Calculated properties

With rev-vdW-DF2, we obtain for MgTe2 (P-3m1) (no spin) an atomic volume of 29.0 Å³/atom. In experiments on MgTe2 (Pa-3), the volume is 28.89 Å³/atom (diffraction).
With r2SCAN+U, we obtain for LiTaO3 (R-3c) an atomic volume of 10.6 Å³/atom. When LiTaO3 (R3c) is measured, the volume is 10.56 Å³/atom (diffraction).
With DFT-r2SCAN, we obtain for Al2Ti6N (I4/mmm, no. 139) an atomic volume of 15.1 Å³/atom.
With r2SCAN+rVV10, we obtain for SnPtSc2 (Fm-3m, no. 225) an atomic volume of 19.9 Å³/atom.